Computed values

## Al2S2Se2Sr (space group Cccm)
r2SCAN+rVV10 results
remark: doubtful: it includes the strain energy of another functional's geometry
formation energy per atom: -1.60 eV per atom

## ordered ZrS1.5Te0.5 (space group P3m1), lattice fixed to that of Pt2S3Te
AM05+SOC results
calculated bandgap: 0.00 eV

## ordered Cd0.25Mg0.75O (space group Cmmm)
vdW-DF-cx results
effective mass of electrons: 0.27 m_0

## ordered RhIn0.2Al0.8 (space group P4/mmm)
HSE06 hybrid DFT results
frequency of the lowest Γ-point optical mode (negative values denote imaginary frequencies): 66.53 cm⁻¹

## GeO14Si3Y4 (space group Pm)
r2SCAN meta-GGA results
effective mass of electrons: 0.58 m_0

## beta-hafnium molybdate (space group C2/c), +2% (001) biaxial strain, out-of-plane dimension fixed
PET-MAD-S 1.6 (machine-learned potential) results
E(ε) − E(0): 8.051 meV per atom
mean in-plane stress σ∥ (positive = tensile): 4.775 GPa

## CuIn2PSe2 (space group I-4m2), pressurized to 2 GPa
WC results
mean atomic volume: 24.4 Å^3/atom

## ClO6PtRb (space group P312), -0.5% [0001] uniaxial strain
r2SCAN meta-GGA results
ε(0): 8.3

## TiZrNi2 (space group Amm2)
r2SCAN meta-GGA results
DOS near EF (about ±0.2 eV): 0.587 states/eV per atom
mean Fermi speed: 2.904 10⁵ m/s
polarization-averaged intraband plasma energy: 3.345 eV
ρ0λ averaged over transport directions: 15.89 10⁻¹⁶ Ω m²

## Cd3SSe2 (space group P3m1)
HSE06 hybrid DFT results
calculated bandgap: 1.60 eV

## In5N4P (space group R3m), -1.5% [0001] uniaxial strain
HSE06 hybrid DFT results
DOS near EF (about ±0.2 eV): 0.059 states/eV per atom
E(ε) − E(0): 2.280 meV per atom
longitudinal stress in uniaxial tension (+) or compression (−): -2.803 GPa

## BaRu2Cd (space group R-3m)
DFT (PBEsol) results
G_VRH: 25.65 GPa
Hill Young's modulus EH: 69.32 GPa
C11: 188.5 GPa
C12: 122.3 GPa
C13: 15.61 GPa
C33: 100.2 GPa

## Nb2W (space group I4/mmm)
PET-OMAD-S (machine-learned potential) results
mean atomic volume: 16.9 Å^3/atom

## CdAlBiTe (space group R3m)
DFT (PBEsol) results
C44: 16.02 GPa
Hill-averaged Poisson ratio: 0.309
polycrystalline longitudinal sound velocity: 3.324 km/s
isotropic aggregate VS: 1.748 km/s
ΘD (elastic): 181.5 K

## Al3As2Ga2P3 (space group R3m)
DFT (PBEsol) results
formation energy per atom: -0.45 eV per atom

## CoSn (space group P21/m), lattice fixed to that of AuSn
optPBE-vdW results
magnetization M: 0.74 μ_B/atom

## AgAuMgZr (space group F-43m)
RPA@r2SCAN results
formation energy per atom: -0.37 eV per atom

## InN4Sc2Y (space group P4mm), +2.25% (001) biaxial strain, out-of-plane dimension fixed
GW (G₀W₀@r2SCAN) results
calculated direct band gap: 1.463 eV

## ordered Cd0.75Hg0.25Pt (space group I4/mmm)
r2SCAN meta-GGA results
frequency of the lowest Γ-point optical mode (negative values denote imaginary frequencies): 66.11 cm⁻¹

## C3Hf2Ti (space group I4/mmm)
PET-OMAD-S (machine-learned potential) results
formation energy per atom: -0.94 eV per atom

## B8 aluminum arsenide, -1% [0001] uniaxial strain
r2SCAN meta-GGA results
remark: without LO-TO splitting
ω_max(Γ): 422 cm⁻¹
measured: unstrained AlAs (zinc blende, F-43m): highest zone-centre phonon = 363 cm⁻¹ (Raman)

## ordered In0.5Al0.5Si (space group P4/mmm)
PET-MAD-S 1.6 (machine-learned potential) results
C44: 8.81 GPa
Hill-averaged Poisson ratio: 0.396
polycrystalline longitudinal sound velocity: 4.036 km/s
isotropic aggregate VS: 1.677 km/s
ΘD (elastic): 214.0 K

## F3RbTa (space group Pm-3m), under biaxial strain of -1.5% in the (001) plane
r2SCAN meta-GGA results
remark: without LO-TO splitting
ω_max(Γ): 484 cm⁻¹

## PdPt6Ti (space group P4/mmm), under biaxial strain of +2% in the (001) plane
DFT (PBEsol) results
remark: doubtful
E(ε) − E(0): 10.63 meV per atom

## Cl6CsSnY (space group P312), -2.25% (0001) biaxial strain, out-of-plane dimension fixed
r2SCAN meta-GGA results
frequency of the lowest Γ-point optical mode (negative values denote imaginary frequencies): -30.46 cm⁻¹
direction-averaged optical dielectric constant: 2.801
orientationally averaged refractive index in the long-wavelength limit: 1.674
optical birefringence (extraordinary minus ordinary): -0.140

## CrF5Rb2 (space group P4/mmm)
DFT-LDA results
magnetization M: 0.00 μ_B/atom

## In2Al4N3P3 (space group P3m1)
r2SCAN meta-GGA results
mean atomic volume: 16.9 Å^3/atom

## WTiSi2 (space group P21/m)
optB88-vdW results
DOS near EF (about ±0.2 eV): 0.540 states/eV per atom

## ScZn3GaO6 (space group R3m)
PET-MAD-S 1.6+D3(BJ) (machine-learned potential) results
G_VRH: 56.43 GPa
Hill Young's modulus EH: 152.4 GPa
C11: 256.4 GPa
C12: 140.4 GPa
C13: 114.3 GPa
C33: 277.6 GPa

## BeHgS3Zn (space group Imm2), under biaxial strain of -0.75% in the (100) plane
r2SCAN meta-GGA results
longest Hg bond length in the first coordination shell: 2.532 Å
lattice strain Δd/d0 of the (100) planes: 0.618 %

## BaSrZr2O6 (space group P-6m2)
N12-SX results
remark: doubtful: it includes the strain energy of another functional's geometry
enthalpy of mixing ΔH_mix from the P63/mmc end members BaZrO3 and SrZrO3: 4.600 meV per atom

## LaAg2GaS4 (space group I-4)
HSE06 hybrid DFT results
ρ_calc: 4.508 g cm⁻³
mean nearest-neighbour (NN) spacing: 2.424 Å
unit-cell edge length a: 5.835 Å
c-axis lattice parameter: 11.96 Å
average La-site bond length (4 nearest neighbors): 2.757 Å